Calculated properties

[DFT-LDA] Ga2Al3BN6 [R3], Hg substituting for Ga (site 2 of 2), 1 in 8 (remark: doubtful: it includes the strain energy of another functional's geometry): substitution energy = 5.08 eV
[HSE] ZrRuAl [P31m], neutral Zr monovacancy, 27-atom cell, μi = μi(pure element) (remark: doubtful: it includes the strain energy of another functional's geometry): formation energy E_f = 4.08 eV
[r²SCAN] TiNiSi-type MnCoGe: lattice parameter along the a axis = 5.906 angstrom, unit-cell parameter b = 3.824 angstrom, unit-cell parameter c = 6.893 angstrom, volumetric mass density = 7.957 g/cc, average nearest-neighbor distance = 2.402 angstrom, shortest interatomic distance = 2.302 angstrom; vs observed: a = 5.966, b = 3.822, c = 7.059 Å (295 K, X-ray powder diffraction, on the paper's own axes)
[HSE12s] Hf2Pd3Ag [P4mm]: density of states within about 0.4 eV of the Fermi energy = 0.318 states/eV per atom
[GGA-PBEsol] Sc6BSe5 [C2/m], P at the Se position (site 3 of 3), sublattice concentration 1/15: density of states within about 0.4 eV of the Fermi energy = 0.388 states/eV per atom
[SevenNet-0 (machine-learned potential)] BaCoGa4 [Pmma], neutral Ga vacancy (7-fold site), 24-atom cell, from the pure elements: formation energy E_f = 0.98 eV
[HSE] ScZnIn [P63mc], (11-20) surface, 8.9 Å film: density of states within about 0.2 eV of the Fermi energy = 0.440 states/eV per atom
[SevenNet-l3i5 (machine-learned potential)] YIrSn [Pnma], (001) surface, 15.9 Å film: surface formation energy = 0.93 J/m^2